PBE gives BaHo2FeS5 [I4/mcm] a mean atomic volume of 22 A^3/atom.

HSE06@PBE gives InAlSb2 [R3m] (-3% uniaxial strain along [0001], other dimensions held) a calculated minimum direct band gap of 0.986 eV.

PBEsol predicts that ZrW2N3 [P-3m1] has a mean atomic volume of 11 A^3/atom.

PBE gives HfTiGa4 [Pmmm] a DOS near E_F (about ±0.2 eV) of 0.476 states/eV per atom.

PBE+U predicts that Gd5Ga6Al9 [R-3m] has a calculated band gap on the k-point mesh, which may exceed the true gap (0 if below 0.1 eV) of 0.00 eV.

PBEsol gives Hf2Ta3O10 [C2/m] a calculated density of 11.42 g/cm^3, an average nearest-neighbor distance of 2.110 angstrom, a cell length a of 11.11 angstrom, a b-axis lattice constant of 4.969 angstrom, a unit-cell parameter c of 7.841 angstrom and an angle between the a and c axes of the conventional cell of 134.6 °.

PBE+D3(BJ) gives LiHgB2C2 [P-3m1] a DOS near E_F (about ±0.2 eV) of 0.234 states/eV per atom.

PBEsol gives CoPtPdNi [Pm] (-1% biaxial strain in the (001) plane) a DOS near E_F (about ±0.2 eV) of 1.236 states/eV per atom, a spin polarisation in the vicinity of the Fermi level of -63.11 %, a largest atomic spin magnetic moment of 1.881 μB, an E_strain of 2.444 meV atom⁻¹ and a mean biaxial stress (tension positive) of -3.118 GPa.

rev-vdW-DF2 gives Sn3S2Se [C2/m] (-1% uniaxial strain along [001]) a longest Se–neighbour distance in the first coordination sphere of 3.013 angstrom and a mean transverse strain ε_trans of 0.307 %.

PBEsol gives zincblende GaN (+2.4% biaxial strain in the (110) plane) an E_strain of 15.90 meV atom⁻¹ and a mean biaxial stress (tension positive) of 9.201 GPa.

PBE predicts that InGa2P3 [P3m1] (on the lattice of InGa2As3) has a compression modulus of 34 GPa.

PBE gives Ga2B3N3As2 [Cm] (at 2 GPa) a cell length a of 9.994 angstrom, a b-axis lattice constant of 3.206 angstrom, a unit-cell parameter c of 7.720 angstrom, a calculated density of 5.425 g/cm^3, an average nearest-neighbor distance of 1.744 angstrom and a minimum first-shell distance around B of 1.510 angstrom.

PBEsol predicts that MgBeZn2S4 [R3m] (-1.2% uniaxial strain along [1-100]) has an electron effective mass of 0.22 m_e.

GFN1-xTB (tight binding) gives BN [P-6m2] a mean atomic volume of 9 A^3/atom. Experimentally, BN (F-43m) has a volume of 5.91 Å³/atom (diffraction).

PBE predicts that SnO2 [Pbca] has a calculated density of 6.323 g/cm^3, an average nearest-neighbor distance of 2.077 angstrom, a cell length a of 5.565 angstrom, a b-axis lattice constant of 9.766 angstrom, a unit-cell parameter c of 5.826 angstrom and an average distance from the Sn site to its 6 nearest neighbors of 2.094 angstrom. In the lab, SnO2 (cassiterite, P42/mnm) shows a density of 6.99 g/cm³ (pure material).

PBEsol gives PbGe [F-43m] a cell length a of 6.309 angstrom, a calculated density of 7.402 g/cm^3, an average nearest-neighbor distance of 2.732 angstrom, a minimum first-shell distance around Ge of 2.732 angstrom and a longest Ge–neighbour distance in the first coordination sphere of 2.732 angstrom.

HSE06@PBE predicts that SrCaC2O6 [Pmc21] has a calculated band-gap energy of 6.9 eV.

PET-OMAD-S (machine-learned potential) predicts that In2AlP3 [I-4m2] (remark: without LO-TO splitting) has a highest phonon wavenumber at q = 0 (without LO–TO splitting) of 404 cm⁻¹.

PBE predicts that vacancy-ordered double perovskite Cs2HfI6 (+3% biaxial strain in the (110) plane, other dimensions held) has an E_strain of 3.861 meV atom⁻¹ and a mean biaxial stress (tension positive) of 0.386 GPa.

PBE+D3(BJ) gives CdSn3O4 [P4mm] (remark: without LO-TO splitting) a highest phonon wavenumber at q = 0 (without LO–TO splitting) of 510 cm⁻¹.

PBEsol gives CoH [Fm-3m] a mean atomic volume of 6 A^3/atom.

PET-OMat-S (machine-learned potential) predicts that Au7In3 [C2] has a compression modulus of 85 GPa.

revTPSS predicts that TaW2Mo3C6 [P3m1] (remark: doubtful: it includes the strain energy of another functional's geometry) has a formation enthalpy of -0.3 eV per atom.

AM05 gives ZrTi3O8 [P1] (remark: doubtful: it includes the strain energy of another functional's geometry) a formation enthalpy of -3.1 eV per atom.